Al1 Na1 O2(1 0 1) surface in I4̄2d, tetragonal by r²SCAN+rVV10 → surface energy γ 1.59 J m⁻²
Mn2 O6 Si1 Sn1 in P1̄, triclinic by r²SCAN+U+rVV10 → mass density 4.93 g/cc, signed distance to the hull of all other phases (positive above) 47 meV atom⁻¹
C4 Co3 Li1 Y4 in Fmmm, orthorhombic by r2SCAN → bulk elastic modulus 114 GPa
Be4 C1 Mo2 N4 in R3m, rhombohedral by HSE06 → calculated direct gap E_g^dir 1.75 eV
Cu5 La1 Si1 in P6̄2m, hexagonal by r2SCAN → volume per atom 15.9 Å³/atom
Cu1 Hg1 O2 in I4₁/a, tetragonal by r²SCAN+U → volume per atom 12.9 Å³/atom
Ga1 Hf2 O4 in R3̄m, rhombohedral by r2SCAN → volume per atom 15.8 Å³/atom
Ag1 Nb1 O4 in Pc, monoclinic by r2SCAN → magnetization M 0.00 μB/atom
In1 Pt4 Y1 in F4̄3m, cubic, compare: mixture by LDA → V_LDA 17.49 Å³/atom, E_form calculated within the LDA -0.817 eV/atom
B1 Co1 Ta1 in P6̄2m, hexagonal by r2SCAN → largest site-resolved magnetic moment 1.14 Bohr magnetons, magnetic polarization J 0.00 T, absolute value of the spin polarization at E_F 0.00 %, energy of the lowest non-ferromagnetic order relative to the ferromagnetic state -50 meV per magnetic atom
Al2 Co4 In1 Mn1 in I4/mmm, tetragonal by r2SCAN → volume per atom 12.6 Å³/atom
Mg1 O2 Zn1 in Pmc2₁, orthorhombic by HSE06 → calculated bandgap 3.86 eV [measured: Mg0.5Zn0.5O (alloy): band gap = 4.5 eV (film, metastable solid solution)]
O28 Pb9 Ti5 in P1̄, triclinic by r²SCAN+U+rVV10 → magnetization M 0.00 μB/atom
FeIr3 in I4/mmm, (110) surface by r2SCAN → surface energy γ 2.81 J m⁻²
CoPd3S in R-3c by r2SCAN → mass density 9.65 g/cc, signed distance to the hull of all other phases (positive above) 95 meV atom⁻¹, cohesive energy per atom 4.12 eV/atom, density of states at the Fermi level 0.45 per eV per atom
Ta12W12Os5Au3 in Im-3, (310) surface by r2SCAN → surface energy γ 3.12 J m⁻²
LaAg3SnO5 in I4/mmm by r²SCAN+rVV10 → mass density 7.04 g/cc, signed distance to the hull of all other phases (positive above) 221 meV atom⁻¹, cohesive energy per atom 4.58 eV/atom, density of states at the Fermi level 0.13 per eV per atom
Sc3ZrGeAs3 in Pm-3m by r2SCAN → bulk elastic modulus 98 GPa
CoGa6O in P-1 by r2SCAN → mass density 6.38 g/cc, signed distance to the hull of all other phases (positive above) 73 meV atom⁻¹, cohesive energy per atom 3.54 eV/atom, density of states at the Fermi level 0.21 per eV per atom
scheelite-type CaMoO₄ by HSE06 → calculated bandgap 4.88 eV [measured: band gap = 4.5 eV (tetragonal scheelite, single crystal, optical absorption)]
Al1 Li1 Te2 in Pna2₁, orthorhombic by HSE06 → calculated direct gap E_g^dir 3.31 eV, mass density 3.99 g/cc, signed distance to the hull of all other phases (positive above) -52 meV atom⁻¹
In1 N6 W2 Y1 in Pmc2₁, orthorhombic by r²SCAN+rVV10 → mass density 8.95 g/cc, signed distance to the hull of all other phases (positive above) 50 meV atom⁻¹, cohesive energy per atom 6.02 eV/atom
Cd1 Hf1 Li2 Mg1 O5 in Cm, monoclinic by HSE06 → calculated bandgap 4.44 eV
Co3 Ga12 Mn1 in Amm2, orthorhombic by r2SCAN → largest site-resolved magnetic moment 1.35 Bohr magnetons, magnetic polarization J 0.09 T, absolute value of the spin polarization at E_F 44 %, energy of the lowest non-ferromagnetic order relative to the ferromagnetic state 27 meV per magnetic atom